* CdTeMoO$_6$ (#113), under biaxial strain of +2.4% in the (001) plane: rev-vdW-DF2 a 5.428 Å, lattice parameter c 8.908 Å, mass per unit volume 5.466 g/cm^3, mean distance to the closest neighbouring atom 1.883 Å, min. Mo–1NN distance 1.728 Å, distance from Mo to its farthest first-shell neighbor 1.883 Å; vs measured: unstrained CdTeMoO6 (tetragonal, P-421m): a = 5.286 Å, density 5.59 g/cm³ (directly measured density)
* Si4N4Cl3Br, sheet: HSE06 computed minimum direct band gap 4.097 eV
* ordered Ta$_{0.5}$Nb$_{0.5}$S$_4$ (#89): r2SCAN a 5.533 Å, lattice parameter c 6.160 Å, mass per unit volume 4.671 g/cm^3, mean distance to the closest neighbouring atom 2.246 Å, min. Nb–1NN distance 2.569 Å, distance from Nb to its farthest first-shell neighbor 2.569 Å
* PdPt$_2$Ni (#47), at the lattice parameters of CoPt$_2$Ni: PBEsol total magnetic moment per atom 0.3 μB per atom
* Si$_8$C$_7$Ge (#6): PBE volume per atom 12 Å^3/atom
* wurtzite BSb: PET-OMat-S (machine-learned potential) volume per atom 18 Å^3/atom
* NbMo$_2$GeSi$_5$ (#8): MACE-MPA-0 (machine-learned potential) modulus of rigidity (Hill average) 147.3 GPa, Young's modulus (Voigt–Reuss–Hill average) 357.9 GPa, Poisson's ratio (Hill) 0.215, longitudinal acoustic velocity (polycrystalline average) 7.895 km s⁻¹, polycrystalline shear wave velocity 4.759 km s⁻¹, Debye temperature derived from elastic moduli 648.2 K
* NaFeO$_2$ (#12), under biaxial strain of +0.8% in the (100) plane: r2SCAN maximum site-projected spin moment 4.083 Bohr magnetons; vs measured: unstrained NaFeO2 (β, Pna21): ordered moment 4.2 μB (for Fe, 290 K)
* GaAl$_2$AsSb$_2$ (#44): PBEsol a 4.247 Å, b-axis lattice constant 12.72 Å, lattice parameter c 5.983 Å, mass per unit volume 4.545 g/cm^3, mean distance to the closest neighbouring atom 2.532 Å, min. As–1NN distance 2.463 Å
* AuCoAs2 (P-3m1): WC D(E) averaged from about 0.2 eV below to about 0.2 eV above E$_F$ 0.670 states/eV per atom, average electron speed at the Fermi level 4.185 10⁵ m/s
* ordered Mg$_{0.5}$Hg$_{0.5}$Se$_{0.5}$Te$_{0.5}$ (#156): PET-MAD-S 1.6 (machine-learned potential) modulus of rigidity (Hill average) 11.64 GPa, Young's modulus (Voigt–Reuss–Hill average) 31.84 GPa, elastic constant C$_{11}$ 55.76 GPa, elastic constant C$_{12}$ 33.96 GPa, elastic constant C$_{13}$ 27.27 GPa, elastic constant C$_{33}$ 74.44 GPa
* FeB-type TiSi (#62), under uniaxial strain of +2% in the [100] direction, other dimensions fixed: PBE D(E) averaged from about 0.2 eV below to about 0.2 eV above E$_F$ 0.331 states/eV per atom, E$_{strained}$ − E$_{unstrained}$ 3.979 meV atom⁻¹, uniaxial stress σ (positive in tension) 4.164 GPa
* ordered GaP$_{0.375}$As$_{0.625}$ (#3): LAK computed E$_g$ 1.9 eV
* NbTaN2 (P-6m2), on the lattice of NbVN2: WC D(E) averaged from about 0.2 eV below to about 0.2 eV above E$_F$ 0.102 states/eV per atom
* ordered In$_{0.5}$Ga$_{0.5}$Se$_{0.25}$Te$_{0.75}$ (#42), under biaxial strain of -0.75% in the (001) plane: LDA a 6.446 Å, b-axis lattice constant 11.27 Å, lattice parameter c 11.54 Å, mass per unit volume 6.579 g/cm^3, mean distance to the closest neighbouring atom 2.703 Å, min. Ga–1NN distance 2.432 Å
* Bi$_2$Te$_2$S (#166), under biaxial strain of +2.4% in the (0001) plane: PBE+D3(BJ) volume per atom 31 Å^3/atom; vs measured: unstrained Bi2Te2S (R-3m): volume 32.29 Å³/atom (diffraction)